ScPtIn5 (space group P4/mmm) | r²SCAN | Drude plasma energy ħΩ_p: 5.23 eV | root mean square (RMS) electron velocity on the Fermi surface: 7.96 ×10⁵ m/s | interconnect figure of merit ρλ: 14.9 ×10⁻¹⁶ Ω m² | minimum plasma frequency: 3.74 eV | largest principal plasma frequency: 5.84 eV | best-axis ρλ: 12.1 ×10⁻¹⁶ Ω m²
BaPd3Au9 (space group C2/m) | r²SCAN | Drude plasma energy ħΩ_p: 4.28 eV | root mean square (RMS) electron velocity on the Fermi surface: 6.39 ×10⁵ m/s | interconnect figure of merit ρλ: 18.6 ×10⁻¹⁶ Ω m² | minimum plasma frequency: 3.71 eV | largest principal plasma frequency: 4.69 eV | best-axis ρλ: 16.2 ×10⁻¹⁶ Ω m²
AuGe<sub>4</sub>Te<sub>5</sub> (space group I4/mmm, no. 139) | r2SCAN+rVV10 | Drude plasma energy ħΩ_p: 4.04 eV | root mean square (RMS) electron velocity on the Fermi surface: 8.11 ×10⁵ m/s | interconnect figure of merit ρλ: 25.4 ×10⁻¹⁶ Ω m² | minimum plasma frequency: 3.45 eV | largest principal plasma frequency: 5.01 eV | best-axis ρλ: 17.2 ×10⁻¹⁶ Ω m²
LaSc<sub>2</sub>Ag<sub>2</sub>In<sub>2</sub> (space group R-3m, no. 166) | r²SCAN | Drude plasma energy ħΩ_p: 1.90 eV | root mean square (RMS) electron velocity on the Fermi surface: 2.29 ×10⁵ m/s | interconnect figure of merit ρλ: 34.2 ×10⁻¹⁶ Ω m² | minimum plasma frequency: 1.81 eV | largest principal plasma frequency: 1.94 eV | best-axis ρλ: 31.5 ×10⁻¹⁶ Ω m²
SrScBi<sub>3</sub> (space group Pbcm, no. 57) | r2SCAN+rVV10 | Drude plasma energy ħΩ_p: 4.22 eV | root mean square (RMS) electron velocity on the Fermi surface: 7.51 ×10⁵ m/s | interconnect figure of merit ρλ: 29.7 ×10⁻¹⁶ Ω m² | minimum plasma frequency: 0.43 eV | largest principal plasma frequency: 5.18 eV | best-axis ρλ: 20.1 ×10⁻¹⁶ Ω m²
Sc3NbCo4 (space group I4/mmm) | r²SCAN | Drude plasma energy ħΩ_p: 3.72 eV | root mean square (RMS) electron velocity on the Fermi surface: 4.62 ×10⁵ m/s | interconnect figure of merit ρλ: 17.1 ×10⁻¹⁶ Ω m² | minimum plasma frequency: 3.51 eV | largest principal plasma frequency: 3.82 eV | best-axis ρλ: 15.7 ×10⁻¹⁶ Ω m²
Y<sub>2</sub>Pt<sub>2</sub>Cu (space group Immm, no. 71) | r²SCAN | Drude plasma energy ħΩ_p: 3.46 eV | root mean square (RMS) electron velocity on the Fermi surface: 4.53 ×10⁵ m/s | interconnect figure of merit ρλ: 20.7 ×10⁻¹⁶ Ω m² | minimum plasma frequency: 2.41 eV | largest principal plasma frequency: 4.73 eV | best-axis ρλ: 12.4 ×10⁻¹⁶ Ω m²
YMg<sub>2</sub>Zn (space group F-43m, no. 216) | r²SCAN | Drude plasma energy ħΩ_p: 5.02 eV | root mean square (RMS) electron velocity on the Fermi surface: 7.32 ×10⁵ m/s | interconnect figure of merit ρλ: 14.6 ×10⁻¹⁶ Ω m²
ε-NbN (space group P63/mmc) | r²SCAN | Drude plasma energy ħΩ_p: 5.43 eV | root mean square (RMS) electron velocity on the Fermi surface: 4.21 ×10⁵ m/s | interconnect figure of merit ρλ: 7.60 ×10⁻¹⁶ Ω m² | minimum plasma frequency: 5.31 eV | largest principal plasma frequency: 5.66 eV | best-axis ρλ: 6.72 ×10⁻¹⁶ Ω m²; vs measured: NbN (Fm-3m): plasma energy = 9.15 eV (film, Drude-Lorentz fit to a published dielectric function)
Ca4RhN (space group C2/c) | r²SCAN | Drude plasma energy ħΩ_p: 2.46 eV | root mean square (RMS) electron velocity on the Fermi surface: 3.66 ×10⁵ m/s | interconnect figure of merit ρλ: 31.5 ×10⁻¹⁶ Ω m² | minimum plasma frequency: 1.89 eV | largest principal plasma frequency: 3.02 eV | best-axis ρλ: 21.9 ×10⁻¹⁶ Ω m²
Sr<sub>2</sub>Ni<sub>3</sub>IrSn<sub>4</sub> (space group P-4m2, no. 115) | r²SCAN | Drude plasma energy ħΩ_p: 4.14 eV | root mean square (RMS) electron velocity on the Fermi surface: 5.57 ×10⁵ m/s | interconnect figure of merit ρλ: 16.5 ×10⁻¹⁶ Ω m² | minimum plasma frequency: 3.02 eV | largest principal plasma frequency: 4.60 eV | best-axis ρλ: 12.9 ×10⁻¹⁶ Ω m²
SrCoSn3 (space group I4mm) | r²SCAN | Drude plasma energy ħΩ_p: 3.31 eV | root mean square (RMS) electron velocity on the Fermi surface: 4.87 ×10⁵ m/s | interconnect figure of merit ρλ: 22.9 ×10⁻¹⁶ Ω m² | minimum plasma frequency: 2.98 eV | largest principal plasma frequency: 3.88 eV | best-axis ρλ: 18.4 ×10⁻¹⁶ Ω m²
AmPt<sub>6</sub>B<sub>2</sub> (space group P6/mmm, no. 191) | r²SCAN | Drude plasma energy ħΩ_p: 3.72 eV | root mean square (RMS) electron velocity on the Fermi surface: 3.77 ×10⁵ m/s | interconnect figure of merit ρλ: 16.7 ×10⁻¹⁶ Ω m² | minimum plasma frequency: 3.20 eV | largest principal plasma frequency: 4.60 eV | best-axis ρλ: 12.2 ×10⁻¹⁶ Ω m²
Y<sub>6</sub>WTe<sub>2</sub> (space group P-62m, no. 189) | r2SCAN+rVV10 | Drude plasma energy ħΩ_p: 2.04 eV | root mean square (RMS) electron velocity on the Fermi surface: 2.34 ×10⁵ m/s | interconnect figure of merit ρλ: 30.0 ×10⁻¹⁶ Ω m² | minimum plasma frequency: 1.90 eV | largest principal plasma frequency: 2.30 eV | best-axis ρλ: 24.0 ×10⁻¹⁶ Ω m²
SrCaAu2Bi2 (space group P-3m1) | r2SCAN+rVV10 | Drude plasma energy ħΩ_p: 1.51 eV | root mean square (RMS) electron velocity on the Fermi surface: 6.13 ×10⁵ m/s | interconnect figure of merit ρλ: 147 ×10⁻¹⁶ Ω m² | minimum plasma frequency: 0.64 eV | largest principal plasma frequency: 1.80 eV | best-axis ρλ: 107 ×10⁻¹⁶ Ω m²
CrRu<sub>5</sub>Ga<sub>4</sub> (space group P4/mmm, no. 123) | r²SCAN | Drude plasma energy ħΩ_p: 4.90 eV | root mean square (RMS) electron velocity on the Fermi surface: 4.32 ×10⁵ m/s | interconnect figure of merit ρλ: 11.1 ×10⁻¹⁶ Ω m² | minimum plasma frequency: 1.80 eV | largest principal plasma frequency: 5.86 eV | best-axis ρλ: 7.91 ×10⁻¹⁶ Ω m²
Tb<sub>3</sub>Ni<sub>13</sub>B<sub>2</sub> (space group P6/mmm, no. 191) | r²SCAN | Drude plasma energy ħΩ_p: 2.57 eV | root mean square (RMS) electron velocity on the Fermi surface: 2.50 ×10⁵ m/s | interconnect figure of merit ρλ: 20.7 ×10⁻¹⁶ Ω m² | minimum plasma frequency: 2.49 eV | largest principal plasma frequency: 2.60 eV | best-axis ρλ: 20.4 ×10⁻¹⁶ Ω m²
Sr2Pd6PTe (space group Pmmn) | r²SCAN | Drude plasma energy ħΩ_p: 2.94 eV | root mean square (RMS) electron velocity on the Fermi surface: 4.51 ×10⁵ m/s | interconnect figure of merit ρλ: 27.9 ×10⁻¹⁶ Ω m² | minimum plasma frequency: 1.76 eV | largest principal plasma frequency: 3.47 eV | best-axis ρλ: 20.8 ×10⁻¹⁶ Ω m²
Sc5Pd4Ge6 (space group Immm) | r²SCAN | Drude plasma energy ħΩ_p: 2.13 eV | root mean square (RMS) electron velocity on the Fermi surface: 3.40 ×10⁵ m/s | interconnect figure of merit ρλ: 41.4 ×10⁻¹⁶ Ω m² | minimum plasma frequency: 1.67 eV | largest principal plasma frequency: 2.82 eV | best-axis ρλ: 26.5 ×10⁻¹⁶ Ω m²
ScMg2In3 (space group P-1) | r²SCAN | Drude plasma energy ħΩ_p: 4.28 eV | root mean square (RMS) electron velocity on the Fermi surface: 5.73 ×10⁵ m/s | interconnect figure of merit ρλ: 16.6 ×10⁻¹⁶ Ω m² | minimum plasma frequency: 3.58 eV | largest principal plasma frequency: 4.84 eV | best-axis ρλ: 13.4 ×10⁻¹⁶ Ω m²
La<sub>3</sub>Pt<sub>4</sub> (space group R-3, no. 148) | r²SCAN | Drude plasma energy ħΩ_p: 2.47 eV | root mean square (RMS) electron velocity on the Fermi surface: 3.39 ×10⁵ m/s | interconnect figure of merit ρλ: 30.2 ×10⁻¹⁶ Ω m² | minimum plasma frequency: 2.07 eV | largest principal plasma frequency: 3.12 eV | best-axis ρλ: 21.1 ×10⁻¹⁶ Ω m²
Mn<sub>5</sub>Rh<sub>3</sub> (space group Cmmm, no. 65) | r²SCAN | Drude plasma energy ħΩ_p: 3.04 eV | root mean square (RMS) electron velocity on the Fermi surface: 3.60 ×10⁵ m/s | interconnect figure of merit ρλ: 21.2 ×10⁻¹⁶ Ω m² | minimum plasma frequency: 2.84 eV | largest principal plasma frequency: 3.34 eV | best-axis ρλ: 17.3 ×10⁻¹⁶ Ω m²
Ti<sub>3</sub>Rh<sub>6</sub>Al (space group P2<sub>1</sub>/m, no. 11) | r²SCAN | Drude plasma energy ħΩ_p: 2.20 eV | root mean square (RMS) electron velocity on the Fermi surface: 2.18 ×10⁵ m/s | interconnect figure of merit ρλ: 25.0 ×10⁻¹⁶ Ω m² | minimum plasma frequency: 1.85 eV | largest principal plasma frequency: 2.60 eV | best-axis ρλ: 17.9 ×10⁻¹⁶ Ω m²
La3Au4Sn2 (space group C2/m) | r²SCAN | Drude plasma energy ħΩ_p: 2.76 eV | root mean square (RMS) electron velocity on the Fermi surface: 5.27 ×10⁵ m/s | interconnect figure of merit ρλ: 35.5 ×10⁻¹⁶ Ω m² | minimum plasma frequency: 2.19 eV | largest principal plasma frequency: 3.22 eV | best-axis ρλ: 25.8 ×10⁻¹⁶ Ω m²